First-principles data

Compound & Space group & Case & Functional & Remark & Result & measured \\
\hline
filled skutterudite EuOs4Sb12 & - & - & r2SCAN+U & - & magnetic Curie temperature 30 K; MFA critical temperature T_c 35 K; Curie–Weiss θ 35 K; spin wave (SW) bandwidth W_SW 3.7 meV & Curie temperature = 9 K (by magnetisation measurements, on a single crystal), Curie-Weiss temperature = 8 K (filled skutterudite) \\
Sr3Al3Ge2SbO14 & P321 & manganese-for-antimony substitution (MnSb), in the growth environment that most promotes this defect & r2SCAN with HSE06 band edges & further charges may be stable & energy of defect formation with the Fermi level at the gap centre 0.59 eV & - \\
RuPt8 & I4/mmm & - & r2SCAN & - & Curie–Weiss θ 303 K & - \\
La3Pt & Cmcm & - & r2SCAN & - & main component V_zz of the EFG tensor at Pt 26.6 ×10²¹ V/m²; EFG asymmetry parameter η at the Pt site 0.11 & - \\